Sr2RuH6 (Fm-3m): theory against experiment

Volume: calculated: r2SCAN+D3(BJ) 11.91 Å³/atom; PBE 12.31 Å³/atom; r2SCAN+SOC 12.15 Å³/atom; PET-MAD-S 1.6+D3(BJ) (machine-learned potential) 11.88 Å³/atom; rMS-RPBEl 12.61 Å³/atom; WC 11.9 Å³/atom; SevenNet-0 (machine-learned potential) 12.32 Å³/atom; r²SCAN 12.15 Å³/atom; optB88-vdW 12.14 Å³/atom; HSE06 12.1 Å³/atom; mBEEF 12.47 Å³/atom; SevenNet-l3i5 (machine-learned potential) 12.36 Å³/atom; LDA 11.45 Å³/atom; PBEsol 11.81 Å³/atom | expt.: 12.19 Å³/atom (diffraction)
Density: calculated: r²SCAN 4.29 g/cm³; r2SCAN+rVV10 4.35 g/cm³; r2SCANh 4.3 g/cm³; PBEsol 4.402 g/cm³; HSE06 4.304 g/cm³; PBE 4.23 g/cm³ | expt.: 4.25 g/cm³ (fluorite-type metal lattice)
Lattice constant a: calculated: r²SCAN 7.591 Å; PBEsol 7.525 Å; HSE06 7.58 Å | expt.: 7.6 Å (diffraction)